Simulation summary

compound & space group & case & functional & remark & result & observed \\
\hline
SiO2 & Pna2_1, orthorhombic & +3% uniaxial strain along [001] & MACE-MPA-0 (machine-learned potential) & - & V/N 16.1 Å3/atom & unstrained SiO2 (P3221): volume 12.56 Å³/atom (diffraction) \\
SnAgCa2 & Amm2, orthorhombic & -1.2% biaxial strain in the (100) plane & GGA-PBEsol & - & longest Sn bond length in the first coordination shell 3.201 Å; ε_zz (z normal to the (100) plane) 0.791 % & - \\
CrB-type CaSi & Cmcm, orthorhombic & - & DFT-LDA & - & N(E) within ~0.2 eV of E_F 0.467 states/eV per atom & - \\
TiZrCa2O6 & I4/m, tetragonal & - & PBE+U & - & calculated lowest direct band-gap energy E_dir 3.227 eV & - \\
SnNiMn5Ge & Amm2, orthorhombic & -1.5% uniaxial strain along [001] & GGA-PBEsol & - & calculated band-gap energy 0.00 eV & - \\
C11b Ni2Ta & - & - & GGA-PBE & - & formation energy -0.34 eV/atom & - \\
BiPTa2O4Te4 & Cm, monoclinic & - & GGA-PBEsol & - & ρ_calc 7.190 g cm⁻³; mean NN distance 2.211 Å; lattice parameter a 11.60 Å; b 7.133 Å; unit-cell edge length c 7.427 Å; lattice angle β of the conventional cell 117.9 ° & - \\
Mg3Hg2S4Se & R3m, rhombohedral & - & TPSS & - & hole effective mass m_h* harmonically averaged over directions 0.254 m₀ & - \\
SbVSe4 & P-6m2, hexagonal & -1% biaxial strain in the (0001) plane & PBE+D3(BJ) & - & lattice parameter a 3.430 Å; unit-cell edge length c 12.93 Å; ρ_calc 6.160 g cm⁻³; mean NN distance 2.645 Å; smallest first-neighbour distance of selenium 2.520 Å; longest Se bond length in the first coordination shell 2.770 Å & - \\
GaAs & P6_3mc, hexagonal & on the lattice of InAs & DFT-LDA & - & bulk elastic modulus 21 GPa & unstrained GaAs (F-43m): bulk modulus 75.4 GPa (single crystal, 298 K, from single-crystal elastic constants) \\
In5Fe5Zr4Sc & R3m, rhombohedral & - & GGA-PBE & - & lattice parameter a 4.419 Å; unit-cell edge length c 54.52 Å & - \\
BiPF10 & P-1 & - & DFT-LDA & - & calculated band-gap energy 1.72 eV & - \\
Sn2Ag3Ta3 & P4mm, tetragonal & - & PET-OMat-S (machine-learned potential) & - & V/N 19.1 Å3/atom & - \\
ZrTiN2 & R-3m & - & GGA-PBE & - & V/N 10.9 Å3/atom & - \\
Ga2CuAuO4 & P-6m2, hexagonal & - & GGA-PBEsol & - & lattice parameter a 2.988 Å; unit-cell edge length c 11.86 Å; ρ_calc 8.400 g cm⁻³; mean NN distance 1.948 Å; smallest first-neighbour distance of gallium 1.993 Å; longest Ga bond length in the first coordination shell 1.999 Å & - \\
TaSSe & P-3m1, trigonal & P-3m1 order with 25% unlike pairs & SevenNet-0 (machine-learned potential) & doubtful: it includes the strain energy of another functional's geometry & relative energy vs. P63mc ordering 0.251 meV per atom & - \\
NiFe2Ru & P4/mmm, tetragonal & +2% uniaxial strain along [001] & RPBE & - & N(E) within ~0.2 eV of E_F 1.406 states/eV per atom; mean Fermi velocity ⟨v_F⟩ 2.062 10⁵ m/s; near-E_F spin polarization -15.90 %; largest local spin magnetic moment μ_spin 2.389 Bohr magnetons & - \\
In2RhLi & Fm-3m, cubic & - & GGA-PBEsol & - & V/N 16.6 Å3/atom & - \\
CaK2C2O6 & R-3m, rhombohedral & -1.5% biaxial strain in the (0001) plane & PET-OMAD-S (machine-learned potential) & - & energy relative to the unstrained structure 2.678 meV per atom; mean biaxial stress (tension positive) -2.166 GPa & - \\
In2O3 & R-3 & +1.8% shear strain between [0001] and [11-20] & GGA-PBEsol & - & calculated lowest direct band-gap energy E_dir 1.206 eV & unstrained In2O3 (cubic bixbyite, Ia-3): band gap 2.7 eV (single crystal, photoemission) \\
AlGaInP3 & P3m1, trigonal & on the lattice of InGaAlAs3 & DFT-LDA & - & calculated band-gap energy 0.44 eV & - \\
SnCuAg2 & Fm-3m, cubic & - & PET-OMat-S (machine-learned potential) & - & V/N 18.1 Å3/atom & - \\
ZrPbO3 & P4mm, tetragonal & - & DFT-LDA & - & V/N 14.1 Å3/atom & ZrPbO3 (Pbam): volume 14.27 Å³/atom (100 K, diffraction) \\
Ba2ZrPbO6 & Fm-3m & -3% biaxial strain in the (001) plane, other dimensions held & GGA-PBE & doubtful & hole effective mass m_h* harmonically averaged over directions 1.239 m₀ & - \\
Cu3Se2Te & P3m1, trigonal & -1% biaxial strain in the (0001) plane & PET-OMAD-S (machine-learned potential) & - & energy relative to the unstrained structure 1.759 meV per atom; mean biaxial stress (tension positive) -1.387 GPa & - \\
Al9Ta2Ti & Fmmm, orthorhombic & +1.5% biaxial strain in the (001) plane, other dimensions held & GGA-PBE & - & N(E) within ~0.4 eV of E_F 0.270 states/eV per atom & - \\
CuSnO2 & Cm, monoclinic & - & rev-vdW-DF2 & - & N(E) within ~0.2 eV of E_F 0.303 states/eV per atom & - \\
AgInTe2 & P-4m2 & - & PET-MAD-S 1.6 (machine-learned potential) & without LO-TO splitting & highest optical phonon frequency at Γ 172 cm⁻¹ & AgInTe2 (I-42d): highest zone-centre phonon 168 cm⁻¹ (far-infrared reflectivity) \\
GaInSc2N4 & Pmm2, orthorhombic & - & DFT-LDA & - & V/N 10.9 Å3/atom & - \\
RuAlSc2O6 & R3, rhombohedral & - & SevenNet-0 (machine-learned potential) & - & lowest zone-center optical phonon frequency (negative if imaginary) 158.6 cm⁻¹ & - \\
Li2TaNbO6 & R3 & - & GGA-PBE & - & calculated band-gap energy 3.43 eV & - \\
ZrPbO2Se & P4mm, tetragonal & - & AM05 & doubtful & average electron effective mass 0.56 m₀ & - \\